First-principles data

1. ordered W0.75Mo0.25S2 (#44), (010) plane strained biaxially by -1.6%: GFN1-xTB (tight binding) orientationally averaged effective hole mass (harmonic average) 1.070 m0
2. defect chalcopyrite mercury indium selenide, (001) plane strained biaxially by +0.75%: PBE orientationally averaged effective hole mass (harmonic average) 0.219 m0, E_strained − E_unstrained 0.306 meV atom⁻¹, mean in-plane normal stress in the tension-positive convention 0.228 GPa
3. wurtzite GaP (P63mc), +1% uniaxial strain along [11-20]: PBEsol mean atomic volume 20 Å³ per atom [lab value: unstrained GaP (F-43m): volume 20.24 Å³/atom (diffraction)]
4. Ca2BiTaO6 (#87), under an applied pressure of 4 GPa: LDA orientationally averaged effective hole mass (harmonic average) 0.459 m0
5. rhombohedral BTO, +1.6% [0001] uniaxial strain: PBEsol calculated band-gap energy 2.4 eV [lab value: unstrained BaTiO3 (perovskite, P4mm): band gap 3.3 eV (approximate)]
6. LaIn3 (Pm-3m): PBE DOS within ~0.2 eV of EF 0.517 states/eV per atom, polycrystalline shear modulus in the Voigt-Reuss-Hill approximation 25.33 GPa, Young's modulus (Voigt–Reuss–Hill average) 64.35 GPa, C11 77.39 GPa, C12 31.35 GPa, C44 27.00 GPa
7. ordered Sn0.25Ge0.75O2 (#3), uniaxial [001] strain of +2%, laterally clamped: PBEsol ⟨dNN⟩ 1.901 Å, shortest O–X distance (X in the first shell) 1.871 Å, distance from oxygen to the furthest atom in its first coordination sphere 2.100 Å
8. rocksalt indium nitride (#225): PBE polycrystalline shear modulus in the Voigt-Reuss-Hill approximation 92.88 GPa, Young's modulus (Voigt–Reuss–Hill average) 232.1 GPa, C11 245.2 GPa, C12 109.2 GPa, C44 114.4 GPa
9. SiGe2C (#115), +1.5% [100] uniaxial strain: GFN1-xTB (tight binding) lowest Γ-point phonon frequency excluding acoustic modes (imaginary reported as negative) 84.92 cm-1
10. Sc2Ga2AlN5 (C2/m): r²SCAN mean Ga-site bond distance (CN = 6) 2.153 Å
11. rutile vanadium dioxide: LDA DOS within ~0.2 eV of EF 0.692 states/eV per atom, spin polarisation of the electronic states near the Fermi level 39.87 %, maximum atom-resolved spin moment 0.727 μB
12. ordered Nb0.5Ta0.5VSi2 (#47): PBEsol crystal density 7.192 g/cm^3, ⟨dNN⟩ 2.506 Å, unit cell dimension a 3.352 Å, b-axis lattice constant 4.437 Å, c lattice constant 7.575 Å, mean Nb-site bond distance (CN = 12) 2.743 Å
13. β-germanium telluride: GW (G0W0@PBE) (remark: doubtful: the gap is so narrow that the bands may be crossed or inverted) calculated minimum direct energy gap 0.118 eV
14. Re2V2S7Se (Pm): r2SCAN+rVV10 calculated band-gap energy 0.0 eV
15. Li2MnTa3O8 (R3m), +3% uniaxial strain along [0001]: PBEsol DOS within ~0.4 eV of EF 0.280 states/eV per atom, spin polarisation of the electronic states near the Fermi level 6.65 %, maximum atom-resolved spin moment 4.167 μB, E_strained − E_unstrained 3.376 meV atom⁻¹, applied uniaxial stress (σ > 0 for tension) 3.573 GPa
16. FeAsI (Pmn21): PBEsol+U orientationally averaged effective hole mass (harmonic average) 0.461 m0, polycrystalline shear modulus in the Voigt-Reuss-Hill approximation 65.09 GPa, Young's modulus (Voigt–Reuss–Hill average) 155.4 GPa, Poisson's ratio (Voigt–Reuss–Hill average) 0.194, polycrystalline longitudinal elastic wave velocity vl 4.777 km s⁻¹
17. RbKCa2F6 (Fm-3m), +2% uniaxial strain along [001]: PBE mean atomic volume 18 Å³ per atom
18. Cd3Se2Te (Cmc21), -2% biaxial strain in the (010) plane: PBEsol E_strained − E_unstrained 6.628 meV atom⁻¹, mean in-plane normal stress in the tension-positive convention -1.651 GPa
19. Fe2CoNi2 (I4mm), -3.6% uniaxial strain along [001], other dimensions held: PBEsol DOS within ~0.2 eV of EF 1.137 states/eV per atom, spin polarisation of the electronic states near the Fermi level -37.67 %, maximum atom-resolved spin moment 2.242 μB, E_strained − E_unstrained 14.43 meV atom⁻¹, applied uniaxial stress (σ > 0 for tension) -11.59 GPa
20. Sb4Se3SI4 (#6), -1% [100] uniaxial strain: PET-OMAD-S+D3(BJ) (machine-learned potential) mean atomic volume 28 Å³ per atom
21. ScHf2Nb (#25): LDA calculated band-gap energy 0.0 eV
22. Ti4CN3 (#47): MACE-MPA-0 (machine-learned potential) mean atomic volume 10 Å³ per atom
23. NiAs-type titanium arsenide, relaxed from the NiAs structure type: PET-OMat-S (machine-learned potential) C44 106.1 GPa, total energy with respect to the P63/mmc structure 10.39 meV atom⁻¹, Poisson's ratio (Voigt–Reuss–Hill average) 0.293, polycrystalline longitudinal elastic wave velocity vl 5.654 km s⁻¹, S-wave velocity of the polycrystalline material 3.057 km s⁻¹, θD from elastic constants 389.4 K
24. Ho3Mn4Sn4 (Immm): PBE (remark: 4f levels left out) calculated E_CBM − E_VBM over the mesh k-points only (may exceed the true Eg, taken as 0 if below 0.1 eV) 0.00 eV